First-principles data

1. ilmenite CdTiO3: r²SCAN for the defects, against the other code's G0W0 band edges p-type pinning energy E_pin(p) − E_VBM(G₀W₀) 1.88 eV, depth of the n-type pinning level below the G₀W₀ quasiparticle CBM 0.89 eV
2. cubic Cd2Ta2O7 (Fd-3m, no. 227), Ga_i center: the study of a defect (r²SCAN, against HSE06's band edges) formation energy of the defect with the Fermi level at mid-gap, under growth conditions that favour it -1.34 eV, midgap interstitial formation energy E_form relative to the elemental phase -2.39 eV
3. orthorhombic Te2SeO7 (Pmn21, no. 31): HSE06+D3 calculated E_g (direct) 4.74 eV, calculated E_g^SOC 4.54 eV, calculated density 4.94 g/cm³, energy relative to competing phases 26 meV/atom; vs measured: density = 4.85 g/cm³ (X-ray diffraction)
4. AgAuTeSe3 (P21/m): r²SCAN+rVV10 average volume per atom 24.4 Å3/atom
5. orthorhombic Gd2Ni2O5 (Ima2, no. 46), (0 1 0) surface: r²SCAN+U surface energy γ 1.05 J/m^2
6. monoclinic RbAu2Sb2 (C2/m, no. 12), (3 1 -1) surface: r²SCAN+rVV10 surface energy γ 0.48 J/m^2
7. alpha-Ga4GeO8: r²SCAN ε_elec from r2SCAN 3.62
8. cubic BaPuO3: r²SCAN+rVV10 average volume per atom 16.8 Å3/atom; vs measured: BaPuO3 (Pnma): volume = 16.84 Å³/atom (diffraction)
9. tetragonal AgCuHgSnSe4 (I-4, no. 82): r²SCAN+rVV10 bulk modulus B_0 58 GPa
10. YPd7Au4 (P4/mmm): r²SCAN calculated density 13.56 g/cm³, energy relative to competing phases 21 meV/atom, cohesive energy (E_coh) 4.22 eV atom⁻¹, Fermi-level density of states 0.25 per eV per atom
11. orthorhombic BaZnS2 (Pnma, no. 62), Vac_Zn× center: r²SCAN+rVV10 change in total supercell magnetisation on introducing a vacancy 0.00 μ_B
12. K2Zn5As4 (Cmcm): r²SCAN bulk modulus B_0 51 GPa
13. MgCdGe2P4 (I-4): HSE06 net magnetization 0.00 μB/atom
14. monoclinic Ga15CrSi16O48 (Cm, no. 8): HSE06 calculated band-gap energy 2.95 eV
15. orthorhombic Ta2Rh5Ge (Pbam, no. 55): r²SCAN square root of the Fermi-surface average of v_F² 2.35 10⁵ m/s, intraband plasma frequency for a-axis polarisation 2.66 eV, ω_p,b 2.69 eV, c-axis plasma energy ħω_p 2.44 eV
16. X2-Lu2SiO5 (C2/c): r²SCAN ε_elec from r2SCAN 3.36
17. Ca3PdN (Pnma), neutral N vacancy, N-rich: r²SCAN defect formation energy 2.20 eV
18. orthorhombic ScIr2Sn2 (Pmmn, no. 59): r²SCAN+rVV10 degree of elongation of the equilibrium particle shape 1.02, Wulff shape flatness 1.04, largest {hkl} Wulff area fraction 31 %, area-weighted mean surface energy from the Wulff construction 1.54 J/m^2, formation energy of a 5-nanometer particle -0.428 eV atom⁻¹, sphericity of the equilibrium crystal shape 0.94
19. rhombohedral Sr7ZrSi6O21 (R-3, no. 148): r²SCAN calculated density 3.95 g/cm³, energy relative to competing phases 24 meV/atom, cohesive energy (E_coh) 6.32 eV atom⁻¹
20. monoclinic Cs3Ag2F6 (C2/c, no. 15): r²SCAN+rVV10 (remark: the magnetic order is undecided) net magnetization 0.09 μB/atom
21. monoclinic ordered Hf0.5Ti2.5C2 (C2/m, no. 12), C_i center: r²SCAN interstitial carbon binding energy 2.49 eV, V(host + one C atom) − V(host) 1.0 Å3, total magnetic moment of the cell with one extra C atom relative to the pristine cell 0.00 μ_B
22. monoclinic BiScO4 (P2/c, no. 13): r²SCAN+rVV10 conduction-band effective mass 0.44 m₀
23. KZnAs (P4/nmm): r²SCAN+rVV10 shear elastic modulus 20 GPa, Young's modulus 51 GPa
24. triclinic La6TaO12 (P-1, no. 2): PBE0 calculated E_g (direct) 2.99 eV, calculated density 6.60 g/cm³, energy relative to competing phases 52 meV/atom
25. orthorhombic Ta3Ru4Cu (Pmmm, no. 47): r²SCAN calculated density 13.98 g/cm³, energy relative to competing phases 7 meV/atom, cohesive energy (E_coh) 6.97 eV atom⁻¹, Fermi-level density of states 0.27 per eV per atom
26. monoclinic V5Al2 (C2/m, no. 12), (1 1 2) surface: r²SCAN energy of hydrogen adsorption with the regularized-restored SCAN (r²SCAN) functional -1.18 eV, energy of chlorine adsorption with the regularized-restored SCAN (r²SCAN) functional -2.59 eV, r2SCAN adsorption energy of H relative to that of Cl 1.41 eV
27. monoclinic Ga3V(NO2)4(NO3)16 (C2, no. 5), (1 0 -1) surface: r²SCAN+rVV10 (remark: perhaps lowered by a distortion) surface energy γ 0.19 J/m^2
28. rhombohedral CdGaSbTe (R3m, no. 160): HSE06 with spin-orbit coupling where it matters, at 300 K HSE06 hole DOS mass 0.24 m₀
29. monoclinic CaGa8Ge3Br32 (C2/m, no. 12): rev-vdW-DF2 net magnetization 0.00 μB/atom
30. α-Ti (P63/mmc), dilute Ge solute: r²SCAN Ti-site substitutional solution enthalpy of Ge -1.42 eV, enthalpy of solution of Ge substituting for Ti at the solubility limit 0.59 eV, volume change per Ge atom substituting for Ti -5.1 Å3, Ge–vacancy binding energy for Ge on the Ti site 0.21 eV
31. orthorhombic W2Si (Fddd, no. 70): r²SCAN average volume per atom 14.4 Å3/atom
32. orthorhombic MoPt2 (Immm, no. 71), (1 1 0) surface, slab: large: learned potential, on a structure that it relaxed and DFT didn't E_ads(H) from an ML potential on its own relaxed geometry without DFT relaxation -0.55 eV, ML-potential ΔE_ads(CH3) on the ML-relaxed, not DFT-relaxed, structure 0.28 eV, adsorption energy difference (H minus CH3) from a machine-learning interatomic potential at its own optimized geometry without DFT reoptimization -0.84 eV